Calculated properties

| crystal | space group | system | expt. | method | remark | result |
|---|---|---|---|---|---|---|
| Be1 Ge1 Ti1 | No. 194 | - | - | r2SCAN | - | electron-phonon resistivity at 300 K 18.1 μΩ·cm |
| ordered Na0.5Li0.5Cl | No. 156 | - | - | r2SCAN | - | net magnetic moment μ 0.00 μ_B/atom |
| As6 Hf4 Ru7 | No. 11 | - | - | r2SCAN, with independent particles | - | Im(ñ) of the film at 365 nm 2.58; n_film(365 nm) 3.05 |
| α-MnTe | - | - | density = 6 g/cm³ (hexagonal, 298 K) | r2SCAN+U | - | crystallographic density D_x 5.97 g/cm3; decomposition energy ΔE_d (compound minus competing phases) 49 meV/atom |
| Al1 Cu3 | No. 12 | - | - | r2SCAN | - | net magnetic moment μ 0.00 μ_B/atom |
| Li2Ti3Pd2AuInAl2 | P3m1 | - | - | B3LYP | without LO-TO splitting | top zone-centre optical mode 435 1/cm |
| (20-1)-oriented Ga3 O6 Tl1 surface | No. 8 | - | - | r2SCAN | - | surface energy per unit area 0.82 J/m² |
| LiGaSb4 | F222 | - | - | HSE06 | - | calculated smallest direct gap 1.01 eV |
| B4 N1 Sc2 Ti1 | No. 166 | - | - | r2SCAN | - | r2SCAN square-wire resistivity ρ (w = 8 nm, T = 300 K, any SOC correction included) 23.8 μΩ·cm; electron transport relaxation time τ_tr at room temperature (Drude model, r2SCAN, incl. any SOC correction) 28.6 fs; electrical resistivity due to phonon scattering at 77 K in the Ziman approximation, using r2SCAN with any correction for spin-orbit interaction 0.35 μΩ·cm; plasma frequency (r2SCAN, with any SOC correction) 3.41 eV; phonon-limited TCR at room temperature 0.554 % per K; resistivity anisotropy ρ_max/ρ_min (r2SCAN, with any spin-orbit correction) 4.77 |
| Br1 O1 P1 | No. 19 | - | - | r2SCAN+rVV10 | - | bulk modulus 13 GPa |
| Be2 Ge5 N8 | No. 31 | - | - | r2SCAN | - | bulk modulus 176 GPa |
| Ta3Os | Pm-3n | spin-orbit: if heavy | - | the Boltzmann equation for a metal (r2SCAN, scaled by Ziman's formula, with PBEsol's spin-orbit correction) | - | ρ_ph(77 K) from Ziman's resistivity formula 4.09 μΩ·cm |
| O4 Sn1 Zr1 | No. 65 | - | - | HSEsol | - | calculated E_gap 4.00 eV |
| C4 Pa1 Th3 | No. 65 | - | - | r2SCAN | - | formation enthalpy -0.45 eV per atom |
| Ni1 O2 | No. 58 | double counting: following, bands: r2scan, kelvin: 600, wavelength: 633 | - | r2SCAN+DMFT at 600 K with no U on the anions, paramagnetic, at long wavelengths | - | long-wavelength refractive index from DMFT 1.99 |
| Ni1 O6 W2 | No. 136 | temperature: 300 | - | Boltzmann equation in r2SCAN+U | without scattering by spins | isotropically averaged lattice contribution to the thermal conductivity at room temperature (DFT+U, r2SCAN functional) 10.7 W/(m·K); lowest directional κ_L at room temperature (r2SCAN+U, phonon BTE) 8.65 W/(m·K); ratio of maximum to minimum directional lattice thermal conductivity at room temperature from the Boltzmann transport equation with r2SCAN+U 1.35 |
| Ag1 As3 Si2 | No. 36 | - | - | HSE06+D3 | - | calculated smallest direct gap 1.63 eV; crystallographic density D_x 5.04 g/cm3; decomposition energy ΔE_d (compound minus competing phases) 73 meV/atom |
| O3 Se1 Tl2 | No. 164 | - | - | r2SCAN+rVV10 | - | net magnetic moment μ 0.00 μ_B/atom |
| ordered Mg0.25Zn0.75O | No. 31 | - | Mg0.25Zn0.75O (alloy, wurtzite, P63mc): band gap = 3.8 eV (film, 300 K, optical absorption) | HSE06 | - | calculated smallest direct gap 3.21 eV |
| Ca2ScIn2GaO8 | C2/m | - | - | HSE06 | - | net magnetic moment μ 0.00 μ_B/atom |
| Cu1 I1 Pd1 Te2 | No. 62 | - | - | r2SCAN | - | atomic volume 26.1 Å³ per atom |
| Rb3Y2ScSe3S3 | Cm | - | - | r2SCAN | - | elastic shear modulus 27 GPa; elastic modulus 68 GPa |
| GeSbSe | C2/m | - | - | HSE06 | - | calculated smallest direct gap 1.13 eV |
| (110)-oriented O6 Ta2 V1 surface | No. 136 | - | - | r2SCAN | - | surface energy per unit area 1.15 J/m² |
| Al2 F3 H3 | No. 1 | - | - | r2SCAN | - | high-frequency dielectric constant ε_∞ (r2SCAN) 2.52 |
| Ba2 Nb1 O6 Y1 | No. 87 | - | Ba2 Nb1 O6 Y1 (Fm-3m): volume = 14.99 Å³/atom (diffraction) | r2SCAN | - | atomic volume 15.1 Å³ per atom |
| Ca2 Cl2 O2 | No. 164 | - | - | r2SCAN+rVV10 | - | net magnetic moment μ 0.00 μ_B/atom |
| Li2 S3 Ti1 | No. 15 | - | - | r2SCAN | without LO-TO splitting | top zone-centre optical mode 410 1/cm |
| B2 Cs2 O12 Rb1 Ta3 | No. 8 | - | - | PBE0 | - | net magnetic moment μ 0.00 μ_B/atom |
| Al4 As4 Hg1 Te1 | No. 44 | temperature: 300 | - | Boltzmann equation in PET-MAD, on a structure that the potential relaxed and DFT didn't | - | fractional contribution of the wave-like channel to κ_ph at room temperature from the BTE using a machine-learning potential (MLP) 4.90 %; relative weight of the four-phonon channel in the scattering of phonons that carry heat, from MLIP-based Boltzmann transport at room temperature 14.2 %; phonon mean free path at 50% cumulative lattice thermal conductivity at room temperature (BTE, machine-learning potential) 12.2 nm; BTE-calculated a-axis lattice thermal conductivity κ_L at room temperature using a machine learning potential (MLP) 3.88 W/(m·K); MLIP-based phonon thermal conductivity in the b direction at room temperature from Boltzmann transport theory 3.11 W/(m·K); c-axis lattice thermal conductivity at room temperature from the Boltzmann transport equation with a machine-learned potential 0.98 W/(m·K) |
| V2MoSe | P4/nmm | - | - | r2SCAN | the magnetic order is undecided | net magnetic moment μ 0.11 μ_B/atom |
| alpha-MoB2 | P6/mmm | - | MoB2 (phase not stated): Young's modulus = 569 GPa | r2SCAN | - | elastic shear modulus 171.6 GPa; elastic modulus 435 GPa |